{"formula": "CsTeSe3", "sg": "P2_1/c", "xc": "r²SCAN+rVV10", "lattice thermal conductivity along the a axis at room temperature from the Boltzmann transport equation with r2SCAN [W m⁻¹ K⁻¹]": 0.58, "b-axis lattice thermal conductivity at room temperature from the Boltzmann transport equation with r2SCAN [W m⁻¹ K⁻¹]": 0.57, "κL,c(300 K) from DFT (r2SCAN) + phonon BTE [W m⁻¹ K⁻¹]": 0.47, "cutoff MFP giving half of the total lattice thermal conductivity at room temperature by the BTE with the r2SCAN meta-GGA [nm]": 13.6, "isotropic average of the lattice thermal conductivity tensor at room temperature without isotopic disorder (phonon Boltzmann equation, r2SCAN meta-GGA) [W m⁻¹ K⁻¹]": 0.55, "four-phonon contribution to the total scattering rate of heat-carrying phonons at room temperature (BTE, r2SCAN) [%]": 8.7}
{"formula": "ZnAlSbTe", "sg": "R3m", "xc": "DFT (r2SCAN)", "lattice thermal conductivity along the a axis at room temperature from the Boltzmann transport equation with r2SCAN [W m⁻¹ K⁻¹]": 16.13, "b-axis lattice thermal conductivity at room temperature from the Boltzmann transport equation with r2SCAN [W m⁻¹ K⁻¹]": 16.13, "κL,c(300 K) from DFT (r2SCAN) + phonon BTE [W m⁻¹ K⁻¹]": 14.41, "cutoff MFP giving half of the total lattice thermal conductivity at room temperature by the BTE with the r2SCAN meta-GGA [nm]": 92.4, "isotropic average of the lattice thermal conductivity tensor at room temperature without isotopic disorder (phonon Boltzmann equation, r2SCAN meta-GGA) [W m⁻¹ K⁻¹]": 16.18, "four-phonon contribution to the total scattering rate of heat-carrying phonons at room temperature (BTE, r2SCAN) [%]": 15.1}
{"formula": "Mg2SnGeAs4", "sg": "I-4", "xc": "r²SCAN+rVV10", "lattice thermal conductivity along the a axis at room temperature from the Boltzmann transport equation with r2SCAN [W m⁻¹ K⁻¹]": 12.32, "b-axis lattice thermal conductivity at room temperature from the Boltzmann transport equation with r2SCAN [W m⁻¹ K⁻¹]": 12.32, "κL,c(300 K) from DFT (r2SCAN) + phonon BTE [W m⁻¹ K⁻¹]": 13.20, "cutoff MFP giving half of the total lattice thermal conductivity at room temperature by the BTE with the r2SCAN meta-GGA [nm]": 207.0, "isotropic average of the lattice thermal conductivity tensor at room temperature without isotopic disorder (phonon Boltzmann equation, r2SCAN meta-GGA) [W m⁻¹ K⁻¹]": 12.89, "four-phonon contribution to the total scattering rate of heat-carrying phonons at room temperature (BTE, r2SCAN) [%]": 9.8}
{"formula": "AgInTeSe", "sg": "I2_12_12_1", "xc": "r²SCAN+rVV10", "lattice thermal conductivity along the a axis at room temperature from the Boltzmann transport equation with r2SCAN [W m⁻¹ K⁻¹]": 0.71, "b-axis lattice thermal conductivity at room temperature from the Boltzmann transport equation with r2SCAN [W m⁻¹ K⁻¹]": 0.79, "κL,c(300 K) from DFT (r2SCAN) + phonon BTE [W m⁻¹ K⁻¹]": 0.63, "cutoff MFP giving half of the total lattice thermal conductivity at room temperature by the BTE with the r2SCAN meta-GGA [nm]": 12.8, "isotropic average of the lattice thermal conductivity tensor at room temperature without isotopic disorder (phonon Boltzmann equation, r2SCAN meta-GGA) [W m⁻¹ K⁻¹]": 0.71, "four-phonon contribution to the total scattering rate of heat-carrying phonons at room temperature (BTE, r2SCAN) [%]": 36.5}
{"formula": "chalcopyrite copper gallium telluride", "xc": "DFT (r2SCAN)", "lattice thermal conductivity along the a axis at room temperature from the Boltzmann transport equation with r2SCAN [W m⁻¹ K⁻¹]": 11.82, "b-axis lattice thermal conductivity at room temperature from the Boltzmann transport equation with r2SCAN [W m⁻¹ K⁻¹]": 11.82, "κL,c(300 K) from DFT (r2SCAN) + phonon BTE [W m⁻¹ K⁻¹]": 11.86, "cutoff MFP giving half of the total lattice thermal conductivity at room temperature by the BTE with the r2SCAN meta-GGA [nm]": 170.9, "isotropic average of the lattice thermal conductivity tensor at room temperature without isotopic disorder (phonon Boltzmann equation, r2SCAN meta-GGA) [W m⁻¹ K⁻¹]": 12.07, "four-phonon contribution to the total scattering rate of heat-carrying phonons at room temperature (BTE, r2SCAN) [%]": 14.9, "experimental value": "thermal conductivity 8 W/(m K) (polycrystal, 295 K, laser flash with Dulong-Petit heat capacity)"}
{"formula": "strontium gallium tantalate", "sg": "I4/m", "xc": "DFT (r2SCAN)", "lattice thermal conductivity along the a axis at room temperature from the Boltzmann transport equation with r2SCAN [W m⁻¹ K⁻¹]": 4.24, "b-axis lattice thermal conductivity at room temperature from the Boltzmann transport equation with r2SCAN [W m⁻¹ K⁻¹]": 4.24, "κL,c(300 K) from DFT (r2SCAN) + phonon BTE [W m⁻¹ K⁻¹]": 5.25, "cutoff MFP giving half of the total lattice thermal conductivity at room temperature by the BTE with the r2SCAN meta-GGA [nm]": 3.5, "isotropic average of the lattice thermal conductivity tensor at room temperature without isotopic disorder (phonon Boltzmann equation, r2SCAN meta-GGA) [W m⁻¹ K⁻¹]": 4.58, "four-phonon contribution to the total scattering rate of heat-carrying phonons at room temperature (BTE, r2SCAN) [%]": 14.1}
{"formula": "CuInSeS", "sg": "I2_12_12_1", "xc": "DFT (r2SCAN)", "lattice thermal conductivity along the a axis at room temperature from the Boltzmann transport equation with r2SCAN [W m⁻¹ K⁻¹]": 6.46, "b-axis lattice thermal conductivity at room temperature from the Boltzmann transport equation with r2SCAN [W m⁻¹ K⁻¹]": 6.39, "κL,c(300 K) from DFT (r2SCAN) + phonon BTE [W m⁻¹ K⁻¹]": 6.12, "cutoff MFP giving half of the total lattice thermal conductivity at room temperature by the BTE with the r2SCAN meta-GGA [nm]": 191.6, "isotropic average of the lattice thermal conductivity tensor at room temperature without isotopic disorder (phonon Boltzmann equation, r2SCAN meta-GGA) [W m⁻¹ K⁻¹]": 6.35, "four-phonon contribution to the total scattering rate of heat-carrying phonons at room temperature (BTE, r2SCAN) [%]": 17.4}
{"formula": "MgCdSi2P4", "sg": "I-4", "xc": "r²SCAN+rVV10", "lattice thermal conductivity along the a axis at room temperature from the Boltzmann transport equation with r2SCAN [W m⁻¹ K⁻¹]": 14.10, "b-axis lattice thermal conductivity at room temperature from the Boltzmann transport equation with r2SCAN [W m⁻¹ K⁻¹]": 14.10, "κL,c(300 K) from DFT (r2SCAN) + phonon BTE [W m⁻¹ K⁻¹]": 12.52, "cutoff MFP giving half of the total lattice thermal conductivity at room temperature by the BTE with the r2SCAN meta-GGA [nm]": 283.4, "isotropic average of the lattice thermal conductivity tensor at room temperature without isotopic disorder (phonon Boltzmann equation, r2SCAN meta-GGA) [W m⁻¹ K⁻¹]": 13.95, "four-phonon contribution to the total scattering rate of heat-carrying phonons at room temperature (BTE, r2SCAN) [%]": 7.4}
{"formula": "Sr2(CN2)Cl2", "sg": "C2/m", "xc": "DFT (r2SCAN)", "lattice thermal conductivity along the a axis at room temperature from the Boltzmann transport equation with r2SCAN [W m⁻¹ K⁻¹]": 4.74, "b-axis lattice thermal conductivity at room temperature from the Boltzmann transport equation with r2SCAN [W m⁻¹ K⁻¹]": 4.40, "κL,c(300 K) from DFT (r2SCAN) + phonon BTE [W m⁻¹ K⁻¹]": 3.53, "cutoff MFP giving half of the total lattice thermal conductivity at room temperature by the BTE with the r2SCAN meta-GGA [nm]": 21.1, "isotropic average of the lattice thermal conductivity tensor at room temperature without isotopic disorder (phonon Boltzmann equation, r2SCAN meta-GGA) [W m⁻¹ K⁻¹]": 4.23, "four-phonon contribution to the total scattering rate of heat-carrying phonons at room temperature (BTE, r2SCAN) [%]": 12.4}
{"formula": "ZrGeTe4", "sg": "Cmc2_1", "xc": "r²SCAN+rVV10", "lattice thermal conductivity along the a axis at room temperature from the Boltzmann transport equation with r2SCAN [W m⁻¹ K⁻¹]": 7.44, "b-axis lattice thermal conductivity at room temperature from the Boltzmann transport equation with r2SCAN [W m⁻¹ K⁻¹]": 1.03, "κL,c(300 K) from DFT (r2SCAN) + phonon BTE [W m⁻¹ K⁻¹]": 2.70, "cutoff MFP giving half of the total lattice thermal conductivity at room temperature by the BTE with the r2SCAN meta-GGA [nm]": 50.3, "isotropic average of the lattice thermal conductivity tensor at room temperature without isotopic disorder (phonon Boltzmann equation, r2SCAN meta-GGA) [W m⁻¹ K⁻¹]": 3.80, "four-phonon contribution to the total scattering rate of heat-carrying phonons at room temperature (BTE, r2SCAN) [%]": 5.0}
{"formula": "ScAlCO", "sg": "P63mc", "xc": "DFT (r2SCAN)", "lattice thermal conductivity along the a axis at room temperature from the Boltzmann transport equation with r2SCAN [W m⁻¹ K⁻¹]": 27.74, "b-axis lattice thermal conductivity at room temperature from the Boltzmann transport equation with r2SCAN [W m⁻¹ K⁻¹]": 27.74, "κL,c(300 K) from DFT (r2SCAN) + phonon BTE [W m⁻¹ K⁻¹]": 23.81, "cutoff MFP giving half of the total lattice thermal conductivity at room temperature by the BTE with the r2SCAN meta-GGA [nm]": 55.5, "isotropic average of the lattice thermal conductivity tensor at room temperature without isotopic disorder (phonon Boltzmann equation, r2SCAN meta-GGA) [W m⁻¹ K⁻¹]": 26.45, "four-phonon contribution to the total scattering rate of heat-carrying phonons at room temperature (BTE, r2SCAN) [%]": 3.0}
{"formula": "delafossite copper scandium oxide", "sg": "R-3m", "xc": "DFT (r2SCAN)", "lattice thermal conductivity along the a axis at room temperature from the Boltzmann transport equation with r2SCAN [W m⁻¹ K⁻¹]": 19.47, "b-axis lattice thermal conductivity at room temperature from the Boltzmann transport equation with r2SCAN [W m⁻¹ K⁻¹]": 19.47, "κL,c(300 K) from DFT (r2SCAN) + phonon BTE [W m⁻¹ K⁻¹]": 29.78, "cutoff MFP giving half of the total lattice thermal conductivity at room temperature by the BTE with the r2SCAN meta-GGA [nm]": 85.9, "isotropic average of the lattice thermal conductivity tensor at room temperature without isotopic disorder (phonon Boltzmann equation, r2SCAN meta-GGA) [W m⁻¹ K⁻¹]": 23.38, "four-phonon contribution to the total scattering rate of heat-carrying phonons at room temperature (BTE, r2SCAN) [%]": 17.3}
{"formula": "Cu2CdSnTe3Se", "sg": "Cm", "xc": "r²SCAN+rVV10", "lattice thermal conductivity along the a axis at room temperature from the Boltzmann transport equation with r2SCAN [W m⁻¹ K⁻¹]": 4.64, "b-axis lattice thermal conductivity at room temperature from the Boltzmann transport equation with r2SCAN [W m⁻¹ K⁻¹]": 4.60, "κL,c(300 K) from DFT (r2SCAN) + phonon BTE [W m⁻¹ K⁻¹]": 4.13, "cutoff MFP giving half of the total lattice thermal conductivity at room temperature by the BTE with the r2SCAN meta-GGA [nm]": 114.2, "isotropic average of the lattice thermal conductivity tensor at room temperature without isotopic disorder (phonon Boltzmann equation, r2SCAN meta-GGA) [W m⁻¹ K⁻¹]": 4.42, "four-phonon contribution to the total scattering rate of heat-carrying phonons at room temperature (BTE, r2SCAN) [%]": 16.3}
{"formula": "MnSnF6", "sg": "R-3", "xc": "DFT (r2SCAN)", "remark": "without scattering by spins", "lattice thermal conductivity along the a axis at room temperature from the Boltzmann transport equation with r2SCAN [W m⁻¹ K⁻¹]": 3.17, "b-axis lattice thermal conductivity at room temperature from the Boltzmann transport equation with r2SCAN [W m⁻¹ K⁻¹]": 3.17, "κL,c(300 K) from DFT (r2SCAN) + phonon BTE [W m⁻¹ K⁻¹]": 4.37, "isotropic average of the lattice thermal conductivity tensor at room temperature without isotopic disorder (phonon Boltzmann equation, r2SCAN meta-GGA) [W m⁻¹ K⁻¹]": 3.57, "phonon thermal conductivity κph in the direction where it is highest, from the Boltzmann equation with r2SCAN at room temperature [W m⁻¹ K⁻¹]": 4.37}
{"formula": "BaY2S4", "sg": "Pnma", "xc": "DFT (r2SCAN)", "lattice thermal conductivity along the a axis at room temperature from the Boltzmann transport equation with r2SCAN [W m⁻¹ K⁻¹]": 2.34, "b-axis lattice thermal conductivity at room temperature from the Boltzmann transport equation with r2SCAN [W m⁻¹ K⁻¹]": 4.77, "κL,c(300 K) from DFT (r2SCAN) + phonon BTE [W m⁻¹ K⁻¹]": 2.30, "cutoff MFP giving half of the total lattice thermal conductivity at room temperature by the BTE with the r2SCAN meta-GGA [nm]": 40.5, "isotropic average of the lattice thermal conductivity tensor at room temperature without isotopic disorder (phonon Boltzmann equation, r2SCAN meta-GGA) [W m⁻¹ K⁻¹]": 3.16, "four-phonon contribution to the total scattering rate of heat-carrying phonons at room temperature (BTE, r2SCAN) [%]": 4.0}
{"formula": "trirutile-type magnesium tantalate", "xc": "DFT (r2SCAN)", "lattice thermal conductivity along the a axis at room temperature from the Boltzmann transport equation with r2SCAN [W m⁻¹ K⁻¹]": 7.05, "b-axis lattice thermal conductivity at room temperature from the Boltzmann transport equation with r2SCAN [W m⁻¹ K⁻¹]": 7.05, "κL,c(300 K) from DFT (r2SCAN) + phonon BTE [W m⁻¹ K⁻¹]": 6.26, "cutoff MFP giving half of the total lattice thermal conductivity at room temperature by the BTE with the r2SCAN meta-GGA [nm]": 25.2, "isotropic average of the lattice thermal conductivity tensor at room temperature without isotopic disorder (phonon Boltzmann equation, r2SCAN meta-GGA) [W m⁻¹ K⁻¹]": 6.81, "four-phonon contribution to the total scattering rate of heat-carrying phonons at room temperature (BTE, r2SCAN) [%]": 12.0}